First-principles data

When β-SnS (No. 63) is calculated with r²SCAN, the average volume per atom is 24.6 Å³ per atom. In the lab, SnS (Pnma) shows a volume of 24.54 Å³/atom (diffraction). We ran PET-OMat-S (machine-learned potential) on Hf2TaNiSi4 (Pmm2) and found that its average volume per atom is 15.8 Å³ per atom. We ran MACE-MPA-0 (machine-learned potential) on HfV$_2$Te$_4$ (No. 8) and found that its average volume per atom is 25.3 Å³ per atom. We ran HSE06+D3(BJ) on 1T-NbTe$_2$ (No. 164) and found that its average volume per atom is 24.1 Å³ per atom. As measured, NbTe2 (C2/m) has a volume of 26.20 Å³/atom (diffraction). We ran r²SCAN on Sc2PdSi2 (C2/m) and found that its average volume per atom is 17.3 Å³ per atom. We ran r²SCAN on VWZn (No. 156) and found that its average volume per atom is 14.4 Å³ per atom. When Sc4AsS4 (C2/m) is calculated with MACE-MPA-0 (machine-learned potential), the average volume per atom is 20.6 Å³ per atom. We ran SCAN on InAlO3 (R3c) (-1% biaxial strain in the (0001) plane) and found that its average volume per atom is 10.0 Å³ per atom. When Cu$_3$SbTe$_4$ (No. 121) is calculated with SOGGA, the average volume per atom is 26.8 Å³ per atom. We ran HSE on Y$_9$Al$_3$SO$_2$ (No. 164) and found that its average volume per atom is 22.7 Å³ per atom. We ran r²SCAN on NbAu$_3$ (No. 59) and found that its average volume per atom is 17.4 Å³ per atom. When Fe$_2$Ni (No. 63) is calculated with GGA-PBEsol, the average volume per atom is 10.9 Å³ per atom. When MgCdGe$_2$As$_4$ (No. 5) (I-4-ordered) is calculated with r²SCAN, the average volume per atom is 24.9 Å³ per atom. When Mg$_3$CdZnSeTe$_4$ (No. 8) is calculated with r²SCAN, the average volume per atom is 31.5 Å³ per atom. When Co$_2$MgSi (No. 225) is calculated with BEEF-vdW, the average volume per atom is 11.6 Å³ per atom. We ran r²SCAN on Cd7BeS6Se2 (P3m1) (-1% biaxial strain in the (11-20) plane) and found that its average volume per atom is 24.7 Å³ per atom. We ran HSE on RuNb3C2N2 (P3m1) and found that its average volume per atom is 10.7 Å³ per atom. We ran GGA-PBEsol on Rb$_5$CuAs$_2$ (No. 166) and found that its average volume per atom is 33.8 Å³ per atom. When Ag2NiSn (P4/nmm) is calculated with GGA-PBEsol, the average volume per atom is 16.1 Å³ per atom. We ran GFN1-xTB (tight binding) on Ge5SiC4 (Imm2) (at 6 GPa) and found that its average volume per atom is 14.0 Å³ per atom. When Mn5C3 (I4/mcm) is calculated with MACE-MPA-0 (machine-learned potential) (remark: doubtful: it relaxed to a cell whose proportions differ from the given one's by over 8%), the average volume per atom is 8.0 Å³ per atom. We ran PET-OMat-S (machine-learned potential) on GaB4As3PSb (P1) (at 6 GPa) and found that its average volume per atom is 15.2 Å³ per atom. We ran GGA-PBEsol on Ga2AlN2P (P3m1) (at 10 GPa) and found that its average volume per atom is 12.8 Å³ per atom. When SnSe (No. 11) is calculated with rVV10, the average volume per atom is 28.4 Å³ per atom. As measured, SnSe (Fm-3m) has a volume of 27.27 Å³/atom (diffraction). When InSe$_2$ (No. 1) is calculated with GGA-PBEsol (remark: doubtful: this method may have relaxed the cell to another structure than the given one), the average volume per atom is 26.9 Å³ per atom. When GeS2 (P42/nmc) (+3% uniaxial strain along [001]) is calculated with rVV10, the average volume per atom is 23.2 Å³ per atom. When unstrained GeS2 (I-42d) is measured, the volume is 22.88 Å³/atom (diffraction). We ran r²SCAN on Al4GaInN2As4 (C2/m) and found that its average volume per atom is 15.4 Å³ per atom. We ran PET-OMat-S (machine-learned potential) on Zr$_2$Ru$_3$IrSi$_2$Ge (No. 38) and found that its average volume per atom is 15.5 Å³ per atom. We ran GGA-PBEsol on HfCuSn (No. 194) and found that its average volume per atom is 17.8 Å³ per atom. We ran r²SCAN on CoAg$_4$Al$_3$ (No. 160) (opposite spins on successive (0001) layers) and found that its average volume per atom is 15.5 Å³ per atom. When W$_3$ReO$_{12}$ (No. 8) is calculated with LDA (remark: doubtful), the average volume per atom is 13.4 Å³ per atom. We ran PET-OMat-S (machine-learned potential) on UCo$_4$Sn (No. 216) (uniaxially strained by +1% along [111]) and found that its average volume per atom is 14.1 Å³ per atom.